formula; space group; measured; theory; volume [Å³ per atom]
monoclinic Ta4W3Mo4; C2/m, No. 12; -; EAM (force field); 16.5
monoclinic Al3BNP3; Cm, No. 8; -; r2SCAN; 15.6
ZrNbMn4; P-3m1; -; PET-OMat-S (machine-learned potential); 13.8
rhombohedral CuP2BiSe6; R-3, No. 148; CuP2BiSe6 (P-31c): volume 24.57 Å³/atom (293 K, diffraction); rev-vdW-DF2; 25.2
triclinic Co3IrSb4P4; P1, No. 1; -; PET-OMat-S+D3(BJ) (machine-learned potential); 16.6
monoclinic Ag2AlGaTe4; P21, No. 4; -; PET-OMat-S (machine-learned potential); 31.0
tetragonal Mg5Zr4; I4/mmm, No. 139; -; SevenNet-l3i5 (machine-learned potential); 23.1
orthorhombic Ba3PbMg2F12; Amm2, No. 38; -; SevenNet-0 (machine-learned potential); 15.4